First-principles data

At the PET-MAD-S 1.6 (machine-learned potential) level, Cs2MgH2F2 in I4/mmm shows a V/N of 18.8 Å³/atom.
At the GGA-PBEsol level, ZrHfSe4 in P-4m2 shows a V/N of 23.1 Å³/atom.
At the GGA-PBEsol level, 3C-SiC in F-43m (at 4 GPa) shows a V/N of 10.3 Å³/atom. Experimentally, SiC (F-43m) at ambient pressure has a volume of 10.35 Å³/atom (diffraction).
According to PET-OMat-S (machine-learned potential), Tl2ZnI4 in P21 has a V/N of 43.3 Å³/atom. When it is measured, the volume is 38.66 Å³/atom (diffraction).